Computed values

When La3GaTe2 (Fddd) is calculated with r2SCAN+rVV10, the bulk modulus is 54 GPa. We ran DFT (r2SCAN) on GeSiS4 (I-4) and found that its bulk modulus is 27 GPa. When Al7O2 (#164) is calculated with r2SCAN+rVV10, the bulk modulus is 114 GPa. We ran DFT (r2SCAN) on ScSn (#63) and found that its bulk modulus is 76 GPa. When Ru7RhGe12 (#18) is calculated with DFT (r2SCAN), the bulk modulus is 181 GPa. We ran DFT (r2SCAN) on TbNiIn (#189) and found that its bulk modulus is 93 GPa. When Rb2Hf6N9 (#148) is calculated with DFT (r2SCAN), the bulk modulus is 113 GPa. We ran DFT (LDA) on G-phase Hf6Pd16Si7 and found that its bulk modulus is 214 GPa. When brannerite-type zinc metavanadate is calculated with DFT (r2SCAN), the bulk modulus is 60 GPa. Experimentally, it has a bulk modulus of 129 GPa (monoclinic ambient phase, 300 K, high-pressure synchrotron powder XRD). We ran DFT (PBEsol) on TiTaIr3Pt3 (R-3m) and found that its bulk modulus is 313 GPa. We ran DFT (r2SCAN) on YCu8 (#166) and found that its bulk modulus is 133 GPa. When LiSr2Zn2As3 (#194) is calculated with r2SCAN+rVV10, the bulk modulus is 56 GPa. We ran DFT (r2SCAN) on TaRe24Ga4 (#217) and found that its bulk modulus is 328 GPa. We ran DFT (r2SCAN) on Ca2Zr3O8 (#12) and found that its bulk modulus is 122 GPa. We ran r2SCAN+rVV10 on LiGaAlSbO6 (Pna21) and found that its bulk modulus is 147 GPa. We ran DFT (r2SCAN) on BaW30Al4Ge2B32 (#65) and found that its bulk modulus is 208 GPa.